Computed values

When TiCo2Al (space group P4/mmm) ((001) biaxial strain, ε = +1%) is calculated with SevenNet-l3i5 (machine-learned potential), the volume is 12.6 Å³ per atom. When Sc2O3 (space group R-3) is calculated with MACE-MPA-0 (machine-learned potential), the volume is 12.6 Å³ per atom. As measured, Sc2O3 (Ia-3) has a volume of 11.80 Å³/atom (diffraction).